Calculated properties

| formula | space group | functional | result | experiment |
|---|---|---|---|---|
| Br12 S1 Sn7 | R-3, rhombohedral | r²SCAN+rVV10 | calculated direct gap E_g^dir 1.63 eV; calculated E_gap with SO coupling 1.56 eV | - |
| Ag1 Ba2 F6 | Cmce, orthorhombic | HSE06 | calculated direct gap E_g^dir 2.88 eV | - |
| BaCaZnBi2 | Cmc21 | r²SCAN+rVV10 | calculated direct gap E_g^dir 0.41 eV; calculated E_gap with SO coupling 0.00 eV | - |
| Cl8 O1 Re2 | C2/m, monoclinic | HSE06 | calculated direct gap E_g^dir 1.21 eV | - |
| K3LiCr2O8 | P-3m1 | HSE06 | calculated direct gap E_g^dir 4.42 eV; calculated E_gap with SO coupling 4.39 eV | - |
| O4 V1 Zr1 | P2/c, monoclinic | GW (G₀W₀@r²SCAN) | calculated direct gap E_g^dir 1.94 eV; calculated E_gap with SO coupling 1.86 eV; Z factor at the valence band edge 0.70; quasiparticle renormalization factor Z at the CBM 0.70 | - |
| Bi2 Cs3 Pu1 Te6 | C2/m, monoclinic | HSE06 | calculated direct gap E_g^dir 2.23 eV | - |
| C₇H₈O₉PbS | P-1, triclinic | HSE06 | calculated direct gap E_g^dir 4.34 eV; calculated E_gap with SO coupling 4.26 eV; calculated minimum direct band gap with spin-orbit coupling 4.28 eV | - |
| TlNi2SbO6 | R3 | r²SCAN+U | calculated direct gap E_g^dir 1.15 eV; calculated E_gap with SO coupling 1.05 eV | - |
| Rb2 Se4 Sn1 U1 | P2/m, monoclinic | HSE06 | calculated direct gap E_g^dir 1.71 eV | - |
| CsIn3O5 | Pnma | HSE06 | calculated direct gap E_g^dir 3.12 eV; calculated E_gap with SO coupling 3.07 eV | - |
| Ir1 Mg3 O6 | R-3, rhombohedral | HSE06 | calculated direct gap E_g^dir 1.94 eV | - |
| Ag4SeS | P4mm | HSE06 | calculated direct gap E_g^dir 2.45 eV; calculated E_gap with SO coupling 1.19 eV | - |
| NaFe3(PO4)3 | C2/c | HSE06 | calculated direct gap E_g^dir 1.23 eV | - |
| γ-lithium orthovanadate | - | HSE06 | calculated direct gap E_g^dir 5.63 eV; calculated E_gap with SO coupling 5.62 eV | Li3VO4 (Pmn21): optical gap 3.87 eV (single crystal, UV-visible transmission edge) |
| LiTl3Mo2O8 | P63mc | HSE06 | calculated direct gap E_g^dir 4.77 eV; calculated E_gap with SO coupling 4.52 eV; calculated minimum direct band gap with spin-orbit coupling 4.59 eV | - |